First-principles data

PBE0+SOC run on monoclinic AlNbO4 [#12], uniaxial [010] strain of +1.5% finished: calculated band gap = 5.84 eV
DD-RSH-CAM run on NaBrF2 [P63/mmc], at 12 GPa finished: calculated smallest direct gap = 4.772 eV
r2SCAN+rVV10 run on cubic Mn3ZnO4 [#215] (remark: not the ground state) finished: volume per atom = 12.9 Å^3/atom
DFT-PBEsol run on tetragonal SrAuGa3 [#107], at the lattice parameters of SrNiGa3 finished: phonon-limited basal-plane resistivity at room temperature = 13.14 micro-ohm cm, ρc (phonon-limited, 300 K) = 16.86 micro-ohm cm, electron-phonon interaction constant lambda = 0.434, electronic mean free path ℓ at room temperature = 9.636 nm
optB86b-vdW run on orthorhombic La2ScGa2 [#71] (remark: doubtful: it includes the strain energy of another functional's geometry) finished: heat of formation = -0.47 eV per atom
DFT (r2SCAN) run on orthorhombic ordered Hf0.5Ti1.5Zr2N [#69] finished: crystallographic density Dx = 7.007 g/cm^3, nearest-neighbor distance averaged over all atoms = 2.341 angstrom, unit-cell parameter a = 8.343 angstrom, b = 8.742 angstrom, c = 9.293 angstrom, average distance between Hf and its 2 nearest neighbours = 2.249 angstrom
PET-OMAD-S (machine-learned potential) run on tetragonal NaRbS [#131] finished: lowest Γ-point phonon frequency excluding acoustic modes (imaginary reported as negative) = -37.23 cm-1
CAM-B3LYP run on orthorhombic MgCd2Te3 [#36] finished: volume per atom = 34.8 Å^3/atom
rMGGAC run on GaAl2As3 [C2221] finished: calculated smallest direct gap = 2.226 eV
MACE-MPA-0 (machine-learned potential) run on rhombohedral Cs2Pb2O3 [#166] (remark: without LO-TO splitting) finished: highest Γ-point phonon frequency = 590 cm-1
PET-OMat-S (machine-learned potential) run on orthorhombic Co4AlIn2Ge [#47] finished: heat of formation = -0.02 eV per atom
DFT (r2SCAN) run on Ti2Rh4SiGe [Cmmm], +0.75% biaxial strain in the (001) plane finished: volume per atom = 14.0 Å^3/atom
HSE06+D3 run on trigonal Hg3Ga3Te2SeI3 [#157] finished: calculated band gap = 1.54 eV
SevenNet-0 (machine-learned potential) run on orthorhombic Ba2Cu3O5 [#65] finished: G_VRH = 41.09 GPa, Young's modulus (Voigt–Reuss–Hill average) = 107.2 GPa, highest Gamma-point phonon wavenumber of the calculated cell = 504.2 cm-1, VRH Poisson's ratio = 0.305, polycrystalline longitudinal elastic wave velocity vl = 5.003 km/s, vt (polycrystal) = 2.651 km/s
hybrid DFT (HSE06) run on cubic ZrRu2Si [#225], under 3 GPa pressure finished: calculated smallest direct gap = 1.004 eV
DFT (r2SCAN) run on T′-La2CuO4, +3% equibiaxial strain in (110) finished: volume per atom = 15.0 Å^3/atom; vs lab value: unstrained La2CuO4 (Cmce): volume 13.63 Å³/atom (diffraction)